DFT results

## AlN [P-6m2]
rev-vdW-DF2 results
volume: 12 Å³/atom
observed: AlN (P63mc): volume = 10.43 Å³/atom (diffraction)

## cubic BaSnO3, started as Amm2
HSE06@PBE results
calculated smallest direct gap: 2.947 eV
observed: smallest direct gap = 3.57 eV (cubic perovskite, single crystal, 300 K, STEM-EELS)

## Mo2S3Se [P-6m2]
MACE-MPA-0+D3(BJ) (machine-learned potential) results
volume: 18 Å³/atom

## Cs4GaNbBr12 [R-3m]
optB88-vdW results
calculated band gap: 0.2 eV

## Sc5InN6 [C2/m], +0.8% biaxial strain in the (001) plane
GGA-PBE results
calculated band gap: 0.6 eV

## Na4Co4PAs3 [Pmm2]
GGA-PBEsol results
formation energy: -0.4 eV/atom

## Ga7P3Sb4 [R3m], +1% uniaxial strain along [0001]
BLYP+D3(BJ) results
volume: 26 Å³/atom

## AsGaSe2Te [Cm]
rev-vdW-DF2 results
density: 5.871 g/cm³
mean distance to the nearest neighbour: 2.657 Å
lattice constant a: 18.95 Å
lattice constant b: 3.857 Å
lattice constant c: 6.710 Å
β of the conventional cell: 97.03 °